Q: What does DFT-HSE06 give for La3Y3InGa2Ge3 (C2) (-3% biaxial strain in the (001) plane)?
A: The calculated E_gap is 0.0 eV.

Task: estimate the DFT (LDA) result for Ca2NBr (R-3m).
Answer: ΔHf -2.0 eV atom⁻¹

Q: What does Stillinger-Weber (force field) give for Zn5S2SeTe2 (Cm) (remark: without LO-TO splitting)?
A: The highest phonon wavenumber at q = 0 (without LO–TO splitting) is 430 1/cm.

Q: What does rVV10 give for 1T-CrSe2?
A: The magnetization M is 0.7 μ_B/atom.

Task: estimate the DFT-PBEsol result for NaAlAsH (P6_3mc) (remark: without LO-TO splitting).
Answer: highest phonon wavenumber at q = 0 (without LO–TO splitting) 1607 1/cm

Q: What does HSE12s give for Sc9Ni2Pd (Immm)?
A: The calculated E_gap is 0.0 eV.

Task: estimate the DFT-r2SCAN result for MgZn5S4Te2 (Cm) (on the lattice of CdZn5S4Te2).
Answer: static dielectric constant 9

Task: estimate the DFT-HSE06 result for GaSc2AlN4 (Cm).
Answer: highest phonon frequency at q = 0 for the cell used in the calculation 719.1 1/cm and excess enthalpy over a mechanical mixture of C2/m GaAl3N4 and C2/m GaSc3N4 57.05 meV/atom

Task: estimate the PET-OMat-S (machine-learned potential) result for Al5P3Sb2 (R3m) (-3% biaxial strain in the (10-10) plane).
Answer: atomic volume 23 Å^3/atom

Task: estimate the r2SCAN+D3(BJ) result for ordered Mg0.4Zn0.6S0.2Se0.8 (R3m).
Answer: hole effective mass (harmonic mean over directions) 0.436 m₀

Q: What does DFT-r2SCAN give for Pb6Se5 (C2/m)?
A: The atomic volume is 31 Å^3/atom.

Q: What does BEEF-vdW give for ordered InSiTe1.5S1.5 (Cm)?
A: The hole effective mass (harmonic mean over directions) is 0.648 m₀ and the excess enthalpy over a mechanical mixture of P-31m InSiTe3 and P-31m InSiS3 is 15.28 meV/atom.

Q: What does PET-MAD-S 1.6 (machine-learned potential) give for CsRbHfBr6 (I-4)?
A: The atomic volume is 35 Å^3/atom.

Q: What does SevenNet-l3i5 (machine-learned potential) give for InAl3P3As (Pmm2)?
A: The atomic volume is 23 Å^3/atom.

Task: estimate the DFT-PBEsol result for cubic antiperovskite Ca3GeO (Pm-3m) (+0.75% uniaxial strain along [001]).
Answer: atomic volume 20 Å^3/atom
In the lab, unstrained Ca3GeO (Pm-3m) shows a volume of 21.14 Å³/atom (diffraction).

Q: What does DFT-HSE06 give for Na2Fe2OS2 (I4/mmm)?
A: The magnetization M is 1.1 μ_B/atom.